Within r2SCAN+rVV10, γ-dicalcium silicate in Pnma, orthorhombic is found to have a net magnetic moment of 0.00 μB per atom. NbVO4 in Pbcn was studied in r2SCAN+DMFT at 600 K, where its magnetic ions' share of the states at the poorer edge of the gap by DMFT, taken as 0 if there is no gap or a wide band sets it equals 81 %. SrTi(BO3)2 in R-3, rhombohedral was studied in DD-r2SCANH with spin-orbit coupling, where its excess of the least direct gap over the band gap by DD-r2SCANH equals 0.12 eV. BaRh12B6 in R-3m, rhombohedral was studied in r²SCAN, where its shear modulus equals 87 GPa and its Young's modulus equals 230 GPa. Within r²SCAN, Fe3Ni4Ga in I4/mmm, tetragonal is found to have a bulk modulus of 187 GPa. Mn3AlC in Pm-3m, cubic was studied in r²SCAN, where its net magnetic moment equals 0.00 μB per atom. In experiments on it, the saturation moment per atom is 0.75 μB (cubic perovskite). The (130) surface of Ho4AlS2 in Cmcm was studied in r2SCAN+rVV10, where its work function equals 3.32 eV. Within r²SCAN, Hf3GeO8 (112) in I-42m, tetragonal is found to have a surface energy of 1.52 J/m². Within r2SCAN+U, Mn2FeSbO6 in R3 is found to have a volume of 11.4 Å³ per atom. Within AFQMC on cohesion (with the RPA's size correction), Al2BiAs in I-42d is found to have a cohesive energy by AFQMC of 3.47 eV per atom and a share of the cohesive energy that comes from correlation of 47.3 %. Na2Sc2Sb2O in I4/mmm, tetragonal was studied in r²SCAN, where its shear modulus equals 29 GPa and its Young's modulus equals 74 GPa. Hf2BeSi (20-1) in P21/m, monoclinic was studied in r²SCAN, where its surface energy equals 2.37 J/m². Within r2SCAN+rVV10, Pb2TiO(SeO3)2ClF in P21, monoclinic is found to have a volume of 15.7 Å³ per atom. In the lab, Pb2TiO(SeO3)2ClF (P21) shows a volume of 15.90 Å³/atom (293 K, diffraction). The (110) surface of GaZrNbO6 in P42nm was studied in r²SCAN, where its surface energy equals 0.86 J/m². The (110) surface of TiBe in Pm-3m was studied in PBEsol, where its work function equals 4.09 eV. Within r²SCAN, Na3PdIn3O8 in C2/m, monoclinic is found to have a volume of 12.8 Å³ per atom.